Calculated properties

TiMo$_3$Al$_2$C$_2$ (P3m1)
functional: SevenNet-l3i5 (machine-learned potential)
elastic constant C44: 66.15 GPa
Poisson's ratio (Hill average): 0.323
longitudinal speed of sound in a polycrystal: 6.235 km/s
transverse speed of sound in a polycrystal: 3.189 km/s
elastic Debye temperature: 445.4 K

hcp Re (P6$_3$/mmc), pressure: 4 GPa
functional: PET-OMAD-S (machine-learned potential)
elastic constant C44: 137.6 GPa
Poisson's ratio (Hill average): 0.323
longitudinal speed of sound in a polycrystal: 4.949 km/s
transverse speed of sound in a polycrystal: 2.530 km/s
elastic Debye temperature: 347.0 K
observed: Re (P63/mmc) at ambient pressure: C44 162.5 GPa (single crystal, 300 K), Poisson's ratio 0.3, transverse speed of sound 2.89 km/s (ultrasonic); Re (hcp, P63/mmc) at ambient pressure: longitudinal speed of sound 5360 m/s (293 K), Debye temperature 415 K

GaB2P3 (P3m1)
functional: PET-MAD-S 1.6 (machine-learned potential)
elastic constant C44: 90.02 GPa
Poisson's ratio (Hill average): 0.194
Vickers hardness (empirical estimate): 14.69 GPa
longitudinal speed of sound in a polycrystal: 8.459 km/s
transverse speed of sound in a polycrystal: 5.213 km/s
elastic Debye temperature: 706.3 K

Ga3NAs2 (I-4m2)
functional: PBEsol
elastic constant C44: 59.20 GPa
Poisson's ratio (Hill average): 0.275
Vickers hardness (empirical estimate): 7.222 GPa
longitudinal speed of sound in a polycrystal: 5.232 km/s
transverse speed of sound in a polycrystal: 2.914 km/s
elastic Debye temperature: 366.4 K

half-Heusler MgAgSb, pressure: 3 GPa
functional: PBEsol
elastic constant C44: 38.10 GPa
Poisson's ratio (Hill average): 0.363
longitudinal speed of sound in a polycrystal: 4.199 km/s
transverse speed of sound in a polycrystal: 1.950 km/s
elastic Debye temperature: 234.4 K
observed: MgAgSb (I-4c2) at ambient pressure: transverse speed of sound 1.715 km/s; MgAgSb (phase not stated) at ambient pressure: longitudinal speed of sound 3708 m/s (polycrystal)

Ni$_3$Hf$_2$S$_2$ (R$\bar{3}$m)
functional: PET-OMat-S (machine-learned potential)
elastic constant C44: 52.68 GPa
Poisson's ratio (Hill average): 0.332
longitudinal speed of sound in a polycrystal: 4.606 km/s
transverse speed of sound in a polycrystal: 2.310 km/s
elastic Debye temperature: 314.6 K

ordered In$_{0.25}$Ga$_{0.75}$Sb (P$\bar{4}$m2)
functional: LDA
elastic constant C44: 35.44 GPa
Poisson's ratio (Hill average): 0.275
Vickers hardness (empirical estimate): 4.223 GPa
longitudinal speed of sound in a polycrystal: 3.944 km/s
transverse speed of sound in a polycrystal: 2.197 km/s
elastic Debye temperature: 236.9 K

rutile SnO$_2$ (P4$_2$/mnm)
functional: PET-OMAD-S (machine-learned potential)
elastic constant C44: 87.47 GPa
highest zone-centre vibration of the computed cell: 723.4 cm⁻¹
Poisson's ratio (Hill average): 0.379
observed: C44 103.1 GPa (single crystal, 300 K), Poisson's ratio 0.29 (single crystal, Voigt-Reuss-Hill average of ultrasonic elastic constants)

Ru$_2$Ti$_3$ (I4/mmm)
functional: MACE-MPA-0 (machine-learned potential)
elastic constant C44: 69.48 GPa
Poisson's ratio (Hill average): 0.298
longitudinal speed of sound in a polycrystal: 6.357 km/s
transverse speed of sound in a polycrystal: 3.412 km/s
elastic Debye temperature: 461.4 K

Ti2AgAl (P3m1)
functional: PET-MAD-S 1.6 (machine-learned potential)
elastic constant C44: 32.71 GPa
Poisson's ratio (Hill average): 0.398
longitudinal speed of sound in a polycrystal: 4.551 km/s
transverse speed of sound in a polycrystal: 1.875 km/s
elastic Debye temperature: 246.1 K

CaMg$_2$Bi$_2$ (P$\bar{3}$m1), pressure: 1 GPa
functional: PET-OMAD-S (machine-learned potential)
elastic constant C44: 28.96 GPa
Poisson's ratio (Hill average): 0.238
longitudinal speed of sound in a polycrystal: 3.574 km/s
transverse speed of sound in a polycrystal: 2.096 km/s
elastic Debye temperature: 226.0 K

LiAsF6 (R-3)
functional: PET-OMAD-S (machine-learned potential)
elastic constant C44: 18.01 GPa
Poisson's ratio (Hill average): 0.136
longitudinal speed of sound in a polycrystal: 3.364 km/s
transverse speed of sound in a polycrystal: 2.183 km/s
elastic Debye temperature: 309.0 K

chalcopyrite LiInTe$_2$ (I$\bar{4}$2d)
functional: PET-OMAD-S (machine-learned potential)
elastic constant C44: 16.10 GPa
highest zone-centre vibration of the computed cell: 330.9 cm⁻¹
Poisson's ratio (Hill average): 0.305
longitudinal speed of sound in a polycrystal: 2.979 km/s
transverse speed of sound in a polycrystal: 1.577 km/s
elastic Debye temperature: 164.6 K

Li$_3$Sb (Fm$\bar{3}$m)
functional: PBEsol
elastic constant C44: 50.63 GPa
Poisson's ratio (Hill average): 0.178

HfWC (P3m1)
functional: PET-OMat-S (machine-learned potential)
elastic constant C44: 92.23 GPa
Poisson's ratio (Hill average): 0.291
longitudinal speed of sound in a polycrystal: 4.963 km/s
transverse speed of sound in a polycrystal: 2.693 km/s
elastic Debye temperature: 370.0 K

PtCuAl2 (P4/mmm)
functional: PET-OMat-S (machine-learned potential)
elastic constant C44: 70.94 GPa
Poisson's ratio (Hill average): 0.367
longitudinal speed of sound in a polycrystal: 4.766 km/s
transverse speed of sound in a polycrystal: 2.187 km/s
elastic Debye temperature: 304.2 K